{"formula": "Cu4FeSe4 (copper iron selenide)", "sg": "No. 121", "xc": "r²SCAN", "volume [Å³/atom]": 19.1}
{"formula": "Cs2 Sb2 Se9 Y2", "sg": "No. 12", "xc": "r2SCAN+rVV10", "volume [Å³/atom]": 29.9}
{"formula": "Li-Ti compound LiTi63", "sg": "No. 42", "xc": "r²SCAN", "volume [Å³/atom]": 17.3}
{"formula": "AgMgGaSe3 (silver magnesium gallium selenide)", "sg": "No. 20", "xc": "r²SCAN", "volume [Å³/atom]": 25.3}
{"formula": "InAl3Sb4 (indium aluminum antimonide)", "sg": "No. 215", "xc": "r²SCAN", "volume [Å³/atom]": 30.8}
{"formula": "Cr1 Cu1 O6 Te1", "sg": "No. 102", "xc": "r2SCAN+U", "volume [Å³/atom]": 10.3}
{"formula": "B24 Ca12 Ge1 O72 Ti11", "sg": "No. 2", "xc": "r²SCAN", "volume [Å³/atom]": 10.4}
{"formula": "Ba3B6O11F2", "sg": "P21", "measured": "volume = 12.03 Å³/atom (296 K, diffraction)", "xc": "r2SCAN+rVV10", "volume [Å³/atom]": 11.9}